Formula, Symmetry, Case, Method, Remark, Result, measured
hexagonal La2O3, No. 164, +1.5% biaxial strain in the (0001) plane, PBE+D3(BJ), without LO-TO splitting, highest zone-center phonon frequency 431 cm⁻¹, "unstrained La2O3 (P-3m1): highest zone-centre phonon = 408 cm⁻¹ (single crystal, Raman spectroscopy)"
IrRhPd2, C2/m, -1% uniaxial strain along [001], PBEsol, -, volume 14.0 Å³ per atom, -
GeSi2O6, C222, at 6 GPa, PW91, -, theoretical band gap 4.89 eV, -
TiSiC2, No. 156, -, PET-MAD-S 1.6 (machine-learned potential), -, lowest optical phonon at the zone centre (negative if imaginary) 61.09 cm⁻¹, -
cubic AgTaO3, -, "-3% biaxial strain in the (001) plane, other dimensions held", r²SCAN, -, mean electron effective mass 0.36 electron masses, -
InAlPAs, No. 156, "-2.4% biaxial strain in the (0001) plane, other dimensions held", GW (G0W0@LDA), -, theoretical smallest direct gap 0.998 eV, -
Ta2Nb4C3, No. 8, -, TPSS, doubtful: it includes the strain energy of another functional's geometry, energy relative to the C2/m order with 50% unlike pairs -0.723 meV/atom, -
zinc blende GaN, -, +2.25% uniaxial strain along [001], PBE, -, lowest optical phonon at the zone centre (negative if imaginary) 504.5 cm⁻¹; mean electronic relative permittivity 6.210; long-wavelength refractive index (mean over directions) 2.492, "unstrained GaN (cubic, F-43m): refractive index = 2.398 (at 589 nm); unstrained GaN (zinc blende, F-43m): electronic permittivity = 5.35 (single crystal, 300 K)"
FePdPtNi, No. 47, on the lattice of FeCoPtNi, revPBE, -, density of states within about 0.2 eV of the Fermi level 0.837 states/eV per atom; mean Fermi velocity 3.298 10⁵ m/s; spin polarisation near the Fermi level -55.73 %; largest spin moment on one atom 3.065 μB, -
GaAl2As3, Imm2, -1.2% uniaxial strain along [100], PBEsol, -, theoretical band gap 1.26 eV, -
wurtzite GaP, P63mc, -, PET-MAD-S 1.6+D3(BJ) (machine-learned potential), -, bulk modulus 82 GPa, "GaP (zincblende, F-43m): bulk modulus = 88 GPa"
Al2AsSb, P-4m2, on the lattice of Ga2AsSb, WC, -, theoretical band gap 1.02 eV, -
TiSiO4, No. 5, +1% biaxial strain in the (001) plane, PBEsol, -, lattice constant a 5.649 Å; lattice constant b 9.783 Å; lattice constant c 8.982 Å; density 1.873 g/cm³; mean distance to the nearest neighbour 1.668 Å; shortest distance from O to its first shell of neighbours 1.613 Å, -
Nb3AsP2, No. 8, -, PBE, -, theoretical band gap 0.00 eV, -
Ni2Cu, No. 139, -, EAM (force field), -, volume 13.9 Å³ per atom, -
ordered InP0.5As0.5, No. 115, -, PET-MAD-S 1.6+D3(BJ) (machine-learned potential), without LO-TO splitting, highest zone-center phonon frequency 299 cm⁻¹, -